Calculated properties

PBE+D3(BJ) run on trigonal ordered W0.5Mo0.5S2 (P-3m1), -3% biaxial strain in the (0001) plane, other dimensions held finished: E_strain = 31.58 meV atom⁻¹, ⟨σ_∥⟩ (tension positive) = -10.11 GPa
PBEsol run on B2 RuAl (Pm-3m) finished: incompressibility = 220 GPa [experimental value: bulk modulus 208 GPa (polycrystal, experimental column of Table 8)]